{"compound": "Rb2Ag2GeS4", "space_group": "C2/c", "system": "Cd substituting for Ag (site 1 of 2), 1 in 8", "method": "HSE06", "calculated maximum gap around the Fermi energy [eV]": 1.974, "calculated E_LUMO − E_HOMO [eV]": 0.000}
{"compound": "ZrSSe", "space_group": "P2/m, #10", "system": "neutral S-on-Se antisite (S_Se), 24-site supercell", "experimental value": "undoped ZrSSe (alloy, P-3m1): band gap 1.32 eV (optical absorption)", "method": "HSE06+D3(BJ)", "calculated maximum gap around the Fermi energy [eV]": 1.229, "calculated E_LUMO − E_HOMO [eV]": 1.229}
{"compound": "BaSn2O3", "space_group": "Pca2_1, #29", "system": "N on the O site (N_O) (site 2 of 3), sublattice concentration 1/12", "method": "PBEsol+D3(BJ)", "remark": "doubtful: the moment doesn't fit the electron count, so bands are partly filled on this k-mesh", "calculated maximum gap around the Fermi energy [eV]": 1.095, "calculated E_LUMO − E_HOMO [eV]": 0.000}
{"compound": "AgCrTiS4", "space_group": "P2/m, #10", "method": "HSE06", "calculated maximum gap around the Fermi energy [eV]": 0.887, "calculated E_LUMO − E_HOMO [eV]": 0.887, "largest atomic spin magnetic moment [μ_B]": 2.921}
{"compound": "Mg3V2O8", "space_group": "Cmce, #64", "system": "Ca on the Mg site (Ca_Mg) (site 2 of 2), sublattice concentration 1/6", "experimental value": "undoped Mg3V2O8 (Cmce): optical gap 3.85 eV (fundamental absorption boundary, optical absorption)", "method": "LDA", "calculated maximum gap around the Fermi energy [eV]": 3.265, "calculated E_LUMO − E_HOMO [eV]": 3.265}
{"compound": "Mg2Si2P3As", "space_group": "C2, #5", "system": "S on the P site (S_P) (site 1 of 2), 16.7% S doping", "method": "HSE06", "calculated maximum gap around the Fermi energy [eV]": 1.425, "calculated E_LUMO − E_HOMO [eV]": 0.000}
{"compound": "Sc2Ag6As4O15N", "space_group": "Cm, #8", "method": "evGW0@r2SCAN", "calculated maximum gap around the Fermi energy [eV]": 2.336, "calculated E_LUMO − E_HOMO [eV]": 2.336}
{"compound": "HfTiO4", "space_group": "Pnc2, #30", "system": "neutral Ti interstitial (Ti_i), 24-site supercell", "experimental value": "HfTiO4 (orthorhombic, Pbcn): optical gap 3.42 eV (film, annealed, indirect allowed transition, XPS Hf:Ti 0.38:0.62, optical absorption)", "method": "HISS", "calculated maximum gap around the Fermi energy [eV]": 2.640, "calculated E_LUMO − E_HOMO [eV]": 2.024, "net spin magnetic moment per cell [μ_B]": 0.000, "largest atomic spin magnetic moment [μ_B]": 0.663}
{"compound": "La3Y2ScO9", "space_group": "Cm, #8", "method": "B3LYP", "calculated maximum gap around the Fermi energy [eV]": 5.656, "calculated E_LUMO − E_HOMO [eV]": 5.656}
{"compound": "CaMn2NAs", "space_group": "Cmcm, #63", "system": "neutral B in an interstitial position (B_i), 30-site supercell", "method": "HSE06", "calculated maximum gap around the Fermi energy [eV]": 0.602, "calculated E_LUMO − E_HOMO [eV]": 0.602, "net spin magnetic moment per cell [μ_B]": 1, "largest atomic spin magnetic moment [μ_B]": 3.629}
{"compound": "CsH6AsC2Se2", "space_group": "C2/c, #15", "system": "Ge on the As site (Ge_As), sublattice concentration 1/4", "method": "GW (G0W0@r2SCAN)", "remark": "doubtful", "calculated maximum gap around the Fermi energy [eV]": 2.825}
{"compound": "Cu2ZnSiS2Te2", "space_group": "Fmm2, #42", "system": "As on the S site (As_S), sublattice concentration 1/8", "method": "r2SCAN", "calculated maximum gap around the Fermi energy [eV]": 0.487, "calculated E_LUMO − E_HOMO [eV]": 0.000}